Computed values

When TiTaRu$_{2}$ (No. 123) (on the lattice of TiWRu2) is calculated with PBE, the computed band gap is 0.00 eV.
We ran r2SCAN on RuCu$_{2}$Al$_{6}$ (No. 63) and found that its computed band gap is 0.00 eV.
When TiNbCu4 (F-43m) (+3% biaxial strain in the (001) plane) is calculated with PBE, the computed band gap is 0.00 eV.
We ran PBEsol+D3 on rh-indium sesquioxide and found that its computed band gap is 1.10 eV. Experimentally, it has a band gap of 3.0 eV (corundum type, approximate).
When AlB$_{7}$N$_{8}$ (No. 187) is calculated with LDA, the computed band gap is 3.21 eV.
When TiGeSi$_{2}$O$_{8}$ (No. 156) is calculated with r2SCAN, the computed band gap is 4.91 eV.
We ran HSE06 on GaInN$_{2}$ (No. 156) and found that its computed band gap is 1.26 eV. Experimentally, In0.5Ga0.5N (alloy, wurtzite, P63mc) has a band gap of 1.75 eV (film, 295 K, optical absorption).
We ran PBE0 on Ge$_{5}$Si (No. 156) (at 1.5 GPa) and found that its computed band gap is 1.72 eV.
When InGa2As2Sb (P3m1) is calculated with PBE, the computed band gap is 0.00 eV.
We ran PBEsol on Ti$_{2}$SnGeO$_{8}$ (No. 35) and found that its computed band gap is 1.57 eV.
When AlF3 (Pm-3m) (+1% biaxial strain in the (001) plane) is calculated with r2SCAN, the computed band gap is 8.51 eV. In the lab, unstrained AlF3 (R-3c) shows a band gap of 11.0 eV (approximate value).
We ran revPBE on a sheet of WSTe and found that its computed band gap is 1.22 eV.